We ran DFT (PBEsol) on FeSb3 (space group Im-3) (+1.5% shear strain between [110] and [001]) and found that its electronic density of states near the Fermi level (within about 0.4 eV) is 0.744 states/eV per atom, its spin polarization around the Fermi energy is -59.49 %, its largest local magnetic moment (spin contribution) is 0.911 μB, its strain energy per atom is 0.593 meV per atom and its shear stress is 0.537 GPa.

In the lab, unstrained LiCoF4 (P21/c) shows a volume of 10.61 Å³/atom (diffraction). When LiCoF4 (space group #14) (+1% axial strain in the [010] direction) is calculated with DFT (PBE), the V/N is 11.2 Å^3/atom.

We ran DFT (PBEsol) on AuPd (space group #194) and found that its V/N is 18.6 Å^3/atom.

We ran SevenNet-l3i5 (machine-learned potential) on Cu2SnSiO4 (space group #164) and found that its E_f is -0.96 eV/atom.

When MnFePtNi (space group #47) is calculated with DFT (PBEsol), the net magnetic moment μ is 0.00 μ_B/atom.

When HfZrS4 (space group #166) is calculated with LAK (remark: doubtful: so small a gap may close between the k-points), the computed energy band gap is 0.09 eV.

When InAlP2 (space group P-4m2) (-0.5% uniaxial strain along [001]) is calculated with DFT (PBEsol), the ε(0) is 12.1.

When BAl3N2P2 (space group #6) is calculated with DFT-LDA (remark: doubtful: it includes the strain energy of another functional's geometry), the E_f is -0.82 eV/atom.

When Sn3SiO8 (space group #65) is calculated with DFT (PBE), the computed energy band gap is 1.30 eV.

When HfZr4O10 (space group R-3m) (at 15 GPa) is calculated with r2SCAN meta-GGA, the volumetric strain is -5.053 %.

We ran DFT (PBE) on HfZr3S8 (space group #25) and found that its V/N is 20.7 Å^3/atom.

We ran CHGNet 0.3.0 (machine-learned potential) on Zn2SeTe (space group #160) and found that its V/N is 26.6 Å^3/atom.

As measured, LaNbO4 (monoclinic fergusonite, C2/c) has a band gap of 4.35 eV (powder, UV-vis diffuse reflectance). When LaNbO4 (space group Cmmm) is calculated with mBJ, the computed energy band gap is 2.98 eV.

We ran DFT (PBEsol) on Fe3Co3Mg2C2 (space group #99) (with the lattice vectors of Fe3Co3Zn2C2) and found that its average nearest-neighbor distance is 1.999 Å and its average nearest-neighbor distance at the 12-coordinate Mg site is 2.622 Å.

Measurements on unstrained Cs2TeCl6 (Fm-3m) find a highest zone-centre phonon of 289 cm⁻¹ (single crystal, Raman). We ran DFT (PBEsol) on vacancy-ordered double perovskite Cs2TeCl6 (space group #225) (+2% (001) biaxial strain) (remark: without LO-TO splitting) and found that its ω_max(Γ) is 277 cm-1.

Experiment gives EuZn2Ge2 (I4/mmm) at ambient pressure a saturation moment per atom of 1.32 μB (powder, in a saturating field, 2 K, magnetization at 5.5 T). When EuZn2Ge2 (space group #139) (at 0.5 GPa) is calculated with DFT (PBE), the net magnetic moment μ is 1.40 μ_B/atom.